Computed values

[DFT (LDA)] CrMnCuGa [P4mm, no. 99], under 12 GPa: net magnetic moment = 0.00 μB per atom
[DFT (r2SCAN)] L10 PtFe [P4/mmm], at 1.5 GPa: net magnetic moment = 0.00 μB per atom [measured: PtFe (P4/mmm) at ambient pressure: net moment = 1.7 μB/atom]
[DFT-PBE] Cs6Cr2O5 [Cm]: net magnetic moment = 0.31 μB per atom
[HSEsol] CoCl2 [P-3m1, no. 164]: net magnetic moment = 1.00 μB per atom
[DFT-PBE] BaNi8P4 [I4/m]: net magnetic moment = 0.00 μB per atom
[DFT-PBEsol] FePt3 [P4/mmm, no. 123], +1.5% biaxial strain in (001), no Poisson relaxation: net magnetic moment = 0.00 μB per atom [measured: unstrained FePt3 (disordered fcc, Fm-3m): saturation moment per atom = 1 μB (disordered by cold working, low temperature)]
[PBE+U] CuBrCl, freestanding sheet: net magnetic moment = 0.33 μB per atom
[DFT-PBEsol] MnFePtCo [P4mm], -3% uniaxial strain along [001]: net magnetic moment = 2.15 μB per atom
[DFT-PBEsol] Fe6PtNi [P4/mmm, no. 123]: net magnetic moment = 2.12 μB per atom
[DFT-PBE] Cr2PAs [P-6m2, no. 187]: net magnetic moment = 1.10 μB per atom
[DFT (LDA)] Fe2CoPd3Ni2 [Pmmm, no. 47], biaxial ε∥ = +3%, (100) plane: net magnetic moment = 1.22 μB per atom
[DFT-PBE] Cr3Mn3Bi2 [P-6m2, no. 187]: net magnetic moment = 0.82 μB per atom
[PW91] MnCoNi2 [Pmmm]: net magnetic moment = 0.00 μB per atom
[PBE+U] Sr4MnSn3O12 [P4/mmm, no. 123]: net magnetic moment = 0.17 μB per atom
[DFT (r2SCAN)] Co3Ge2 [P-6m2, no. 187]: net magnetic moment = 0.61 μB per atom
[WC] MnCo2NiAl4 [Pmmm, no. 47], P4/mmm configuration: net magnetic moment = 0.14 μB per atom